Simulation summary

anatase-type tin(IV) oxide in I41/amd, (001) biaxial strain, ε = +2.4% by DFT (PBEsol) → energy relative to the unstrained cell 10.64 meV/atom, mean in-plane stress, positive in tension 5.239 GPa
NaLaZr2O6 in Pmma, +2.4% biaxial strain in the (010) plane by DFT (PBE) (remark: doubtful) → hole mass (harmonic mean over directions) 3.648 m_e
HfTaCr4 in P63/mmc by DFT (PBE) → formation energy -0.1 eV/atom
SnS2 in Fd-3m, +1% uniaxial strain along [110] by r2SCAN meta-GGA → density 4.250 g/cm³, mean distance to the nearest neighbour 2.574 Å, shortest distance from S to its first shell of neighbours 2.574 Å, longest distance from S to its first shell of neighbours 2.587 Å, mean transverse strain -0.219 %; vs observed: unstrained SnS2 (P-3m1): density = 4.6 g/cm³
CsLuS2 in P63/mmc, +3% biaxial strain in the (0001) plane by DFT (PBEsol) → lattice constant a 4.072 Å, lattice constant c 15.53 Å, density 5.540 g/cm³, mean distance to the nearest neighbour 2.904 Å, shortest distance from Cs to its first shell of neighbours 3.430 Å, longest distance from Cs to its first shell of neighbours 3.430 Å; vs observed: unstrained CsLuS2 (P63/mmc): a = 3.98 Å
iron(II) carbonate (FeCO3) in R-3c, using the CoCO3 cell parameters by DFT (PBEsol) → density of states within about 0.2 eV of the Fermi level 0.882 states/eV per atom, spin polarisation near the Fermi level -100 %, largest spin moment on one atom 3.359 μB; vs observed: unstrained FeCO3 (calcite type, R-3c): ordered moment = 5 μB (for Fe, neutron diffraction)
InN2Sc in P4/mmm, uniaxial [001] strain of +0.5% by DFT-LDA → lattice constant a 3.182 Å, lattice constant c 4.583 Å, density 6.718 g/cm³, mean distance to the nearest neighbour 2.250 Å, shortest distance from N to its first shell of neighbours 2.250 Å, longest distance from N to its first shell of neighbours 2.291 Å
Mg6O12SW in R-3 by PET-OMAD-S (machine-learned potential) → shear modulus (Hill average) 77.13 GPa, Young's modulus (Hill average) 197.0 GPa, elastic constant C11 252.3 GPa, elastic constant C12 85.17 GPa, elastic constant C13 100.7 GPa, elastic constant C33 246.7 GPa